We ran LDA on CuAgB2S4 in I-4 and found that its mean atomic volume is 14.4 A^3/atom.
When bismuth sulfoiodide (BiSI) in #12 is calculated with MACE-MPA-0+D3(BJ) (machine-learned potential), the mean atomic volume is 30.4 A^3/atom. Experimentally, BiSI (Pnma) has a volume of 29.62 Å³/atom (diffraction).